Simulation summary

[PET-OMat-S (machine-learned potential)] HfTi4Mo3Si8 in Pmm2, Ge substituting for Si (site 2 of 4), 1 in 16: substitution energy E_sub = 0.20 eV
[PBEsol] SrAgBi(11-20) slab in R-3m, rhombohedral, 5.0 Å film: WF = 3.38 eV
[vdW-DF3-opt2] SnSeTe(110) slab in Pnma, orthorhombic, 7.8 Å film (remark: doubtful: it includes the strain energy of another functional's geometry): surface energy = 0.33 J/m²
[PBEsol] KTe in P-62m, hexagonal, Rb atom occupying a K lattice site (site 1 of 2), 1 in 18: substitution energy E_sub = 0.00 eV
[vdW-DF-C09] ilmenite-type MgSnO3 in R-3, rhombohedral: mean atomic volume = 11.7 Å3/atom
[vdW-DF3-opt1] BaNiCu2 in R-3m, (11-20) surface, 8.3 Å film: average DOS within approximately ±0.2 eV of the Fermi level = 0.596 states/eV per atom
[MACE-MPA-0 (machine-learned potential)] Sc3Cu3Se4S2 in Cm, monoclinic: K0 = 70 GPa
[AM05] CuSbS in Pnma, orthorhombic, Nb atom occupying a Sb lattice site, 1 in 8 (remark: doubtful: it includes the strain energy of another functional's geometry): substitution energy E_sub = 1.44 eV
[HSE06] TlHgCl3 in Pnma, orthorhombic, Cd atom occupying a Tl lattice site, 1 in 8: calculated largest energy gap near the Fermi level = 2.709 eV, calculated gap between the highest occupied and lowest unoccupied levels = 0.000 eV [measured: undoped TlHgCl3 (Pnma): band gap = 2.74 eV (single crystal, 292 K, optical absorption edge)]
[r2SCAN+rVV10] karrooite (MgTi2O5), Ca atom occupying a Ti lattice site, 1 in 12: cell spin magnetic moment = 0.000 Bohr magnetons, largest on-site spin moment = 0.424 Bohr magnetons
[r2SCAN+D3(BJ)-ATM] ScAuSn(10-10) slab in P63mc, hexagonal, 15.7 Å film: surface energy = 1.60 J/m²
[PBEsol] NbRu3Ni2Al4 in Amm2, orthorhombic (remark: without LO-TO splitting): highest optical phonon frequency at Γ = 396 1/cm
[PBEsol] Sr2CoReO6(010) slab in P21/c, monoclinic, 11.0 Å film (remark: not the ground state): WF = 4.43 eV
[r2SCAN] Ti3CAsN in P-3m1, trigonal, S atom occupying a N lattice site, 1 in 8: substitution energy E_sub = 2.06 eV
[PBEsol] La4Y4Sc in I4/mmm: enthalpy of formation = 0.04 eV per atom
[PBEsol] TiAgAl3 in R3m, rhombohedral, neutral Ti antisite on the Al site (next to 9 Al and 3 Ti), 35-atom cell: average DOS within approximately ±0.4 eV of the Fermi level = 0.582 states/eV per atom
[PET-OMat-S (machine-learned potential)] MnFe(11-20) slab in P-6m2, hexagonal, 6.1 Å film: surface energy = 2.85 J/m²
[LDA] Zr4GeC2As(11-20) slab in P-6m2, hexagonal, 8.4 Å film: average DOS within approximately ±0.2 eV of the Fermi level = 0.398 states/eV per atom
[PBEsol] γ-CuMoO4 in P-1, triclinic: largest on-site spin moment = 0.546 Bohr magnetons
[MACE-MPA-0+D3(BJ) (machine-learned potential)] Y2O2BrI in P4mm (remark: doubtful: it relaxed to a cell whose proportions differ from the given one's by over 8%): polycrystalline shear modulus in the Voigt-Reuss-Hill approximation = 39.34 GPa, Young's modulus E in the Hill approximation = 95.73 GPa, c11 = 146.1 GPa, c12 = 33.72 GPa, c13 = 28.76 GPa, c33 = 67.20 GPa
[vdW-DF2] Ti2VSi2(100) slab in P4/mbm, tetragonal, 9.6 Å film (remark: doubtful): WF = 4.39 eV
[r2SCAN+rVV10] MgYAu2 in P63/mmc, hexagonal, Cd atom occupying a Mg lattice site, 1 in 8: substitution energy E_sub = 0.34 eV
[r2SCAN+D3(BJ)] Zr2Pd3Te10 in P-1, triclinic, neutral Te vacancy defect (site 1 of 5), 30-atom cell, from the pure elements (remark: doubtful: it includes the strain energy of another functional's geometry): ΔEf = 1.34 eV
[r2SCAN] VWMoRu in F-43m, cubic, Cr atom occupying a vanadium lattice site, 1 in 8: spin polarization near the Fermi level = 28.21 %, largest on-site spin moment = 3.014 Bohr magnetons